Computed values

Within HSE06 hybrid DFT, AgS2 [P2/c] is found to have a calculated maximum bandgap in the neighbourhood of the Fermi energy of 1.284 eV and a calculated energy separation between the highest filled and lowest empty states of 0.000 eV.

Within LAK, the Cr_Hg defect in cinnabar (mercury(II) sulfide) (site fraction 1/12) is found to have a calculated maximum bandgap in the neighbourhood of the Fermi energy of 0.772 eV and a calculated energy separation between the highest filled and lowest empty states of 0.772 eV. Experiment gives undoped HgS (P3121) a band gap of 2.0 eV (red form).

Within HSE06 hybrid DFT, the Al_In defect (site 2 of 4) in Ga3In4P3Sb4 [P1] (site fraction 1/8) is found to have a calculated maximum bandgap in the neighbourhood of the Fermi energy of 0.760 eV and a calculated energy separation between the highest filled and lowest empty states of 0.760 eV.

Within M05-2X, Pd substituting for Ga in zinc-blende GaP [F-43m] (1 in 27) (remark: doubtful: the k-mesh, or the interpolation on it, may be too coarse) is found to have a calculated maximum bandgap in the neighbourhood of the Fermi energy of 2.964 eV, a calculated energy separation between the highest filled and lowest empty states of 2.964 eV, a cell spin magnetic moment of 3 μB and a largest on-site spin moment of 0.794 μB. In the lab, GaP (F-43m) shows a band gap of 2.2 eV (p-type).

Be substituting for Al (next to 2 As and 2 P) in InAl3P2As2 [P-4m2] (1 in 12) was studied in HSE06 hybrid DFT (remark: doubtful: differences from other cells or methods may come from unequal k-meshes, smearings or other settings), where its calculated maximum bandgap in the neighbourhood of the Fermi energy equals 1.418 eV.

The Sb_Te defect (site 3 of 3) in Ga4In4Se5Te3 [Pm] (site fraction 1/6) was studied in HSE06+D3(BJ) (remark: doubtful: the result may owe much to the strain of another method's geometry), where its calculated maximum bandgap in the neighbourhood of the Fermi energy equals 0.892 eV.

Within HSE03, the Bi_Se defect (next to 4 Zn) in Zn3HgSe2Te2 [P3m1] (site fraction 1/8) is found to have a calculated maximum bandgap in the neighbourhood of the Fermi energy of 0.628 eV and a calculated energy separation between the highest filled and lowest empty states of 0.000 eV.

The Pb_In defect (site 3 of 4) in In4ScY3N8 [Cm] (site fraction 1/8) was studied in HSE06 hybrid DFT, where its calculated maximum bandgap in the neighbourhood of the Fermi energy equals 0.623 eV and its calculated energy separation between the highest filled and lowest empty states equals 0.000 eV.

InAl4P3Sb2 [R3m] was studied in PBE0, where its calculated maximum bandgap in the neighbourhood of the Fermi energy equals 1.891 eV and its calculated energy separation between the highest filled and lowest empty states equals 1.891 eV.

Pb7S5Se2 [I4/mmm] was studied in r2SCAN meta-GGA, where its calculated maximum bandgap in the neighbourhood of the Fermi energy equals 0.621 eV and its calculated energy separation between the highest filled and lowest empty states equals 0.621 eV.

Within r2SCAN+D4, α-cristobalite SiO2 [P41212] is found to have a calculated maximum bandgap in the neighbourhood of the Fermi energy of 6.435 eV and a calculated energy separation between the highest filled and lowest empty states of 6.435 eV. When SiO2 (phase not stated) is measured, the band gap is 9.0 eV (indirect).

The Ag_Mn defect in manganese selenogallate [I-4] (site fraction 1/5) was studied in DSH, where its calculated maximum bandgap in the neighbourhood of the Fermi energy equals 2.060 eV, its cell spin magnetic moment equals 19 μB and its largest on-site spin moment equals 4.646 μB. Experimentally, undoped MnGa2Se4 (defective chalcopyrite, I-4) has a band gap of 2.67 eV (single crystal, 0 K, temperature-dependent optical absorption).